Measurements on unstrained BP (zinc blende, F-43m) find a highest zone-centre phonon of 794 cm⁻¹ (300 K, Raman scattering). DFT-PBEsol gives cubic BP (uniaxially strained by -2.4% along [001], zero transverse strain) (remark: without LO-TO splitting) a maximum zone-center phonon frequency (no LO-TO splitting) of 831 cm-1.
DFT-r2SCAN predicts that rhombohedral ordered In0.25Ga0.5Al0.25As (R3m, #160) (remark: without LO-TO splitting) has a maximum zone-center phonon frequency (no LO-TO splitting) of 371 cm-1.